DFT results

When a freestanding sheet of PdPtAsI (biaxial in-plane strain ε = +1%) is calculated with DFT (PBEsol), the mean nearest-neighbour distance is 2.550 Å, the thickness excluding van der Waals radii is 3.494 Å, the shortest bond length from As to its first coordination sphere is 2.390 Å and the longest center-to-vertex distance in the As coordination polyhedron is 2.390 Å.
When CoPtNi (space group P3m1) is calculated with r2SCAN meta-GGA (remark: doubtful: it includes the strain energy of another functional's geometry), the formation enthalpy is -0.01 eV/atom.
When half-Heusler TiNiSi is calculated with SevenNet-0+D3(BJ) (machine-learned potential), the formation enthalpy is -0.74 eV/atom.
We ran DFT (PBE) on BaSnO2S (space group P4/mmm) and found that its lattice constant a is 4.274 Å, its unit-cell parameter c is 5.062 Å, its crystal density is 5.748 g/cc and its mean nearest-neighbour distance is 2.393 Å.
When ilmenite-type MgSnO3 (space group R-3) is calculated with r2SCAN meta-GGA, the static k value is 9.9. Experimentally, MgSnO3 (phase not stated) has a static permittivity of 33 (ceramic, 293 K, at 1 MHz).
When Sc2CoNiO6 (space group P4mm) is calculated with DFT (PBEsol), the total magnetic moment per atom is 0.11 μB per atom.
We ran DFT (PBEsol) on OsSe2 (space group Pnnm) and found that its crystal density is 10.55 g/cc, its mean nearest-neighbour distance is 2.449 Å, its lattice constant a is 4.843 Å, its lattice constant b is 5.957 Å, its unit-cell parameter c is 3.800 Å and its Os-site bond length averaged over the 6 nearest neighbours is 2.461 Å.
When SrZnO2 (space group Pnma) is calculated with r2SCAN meta-GGA, the lattice constant a is 5.819 Å, the lattice constant b is 3.336 Å, the unit-cell parameter c is 11.33 Å, the crystal density is 5.586 g/cc and the mean nearest-neighbour distance is 2.110 Å. As measured, it has a = 5.84, b = 3.35, c = 11.37 Å (diffraction, on the paper's own axes).
When Pb5SSeTe3 (space group I4mm) (+1.6% uniaxial strain along [001]) is calculated with BLYP, the computed lowest direct bandgap is 0.947 eV.
We ran vdW-DF-C09 on Sr2RuSnO6 (space group I4/m) (uniaxial strain ε = -2.4% along [100]) (remark: not the ground state) and found that its total magnetic moment per atom is 0.20 μB per atom.
We ran r2SCAN meta-GGA on PdPt3Si4 (space group Amm2) and found that its DOS near EF (about ±0.2 eV) is 0.128 states/eV per atom.
We ran DFT (PBE) on NbRuN2Br2 (space group P-6m2) and found that its computed bandgap is 0.00 eV.
We ran WC on TiCrB3 (space group Cmcm) (on the lattice of TiMoB3) and found that its DOS near EF (about ±0.2 eV) is 0.451 states/eV per atom, its near-EF spin polarization is 39.81 % and its largest single-site spin moment (m_max) is 1.272 Bohr magnetons.
When scheelite-type LuVO4 (space group I41/a) is calculated with PW91, the average volume per atom is 11.6 Å^3/atom. Experimentally, LuVO4 (I41/amd) has a volume of 12.80 Å³/atom (298 K, diffraction).
We ran PET-OMat-S (machine-learned potential) on RuFeTe2Se2 (space group P2/m) and found that its compression modulus is 113 GPa.
When AgNaF2 (space group R-3m) is calculated with DFT (PBEsol), the average volume per atom is 13.3 Å^3/atom.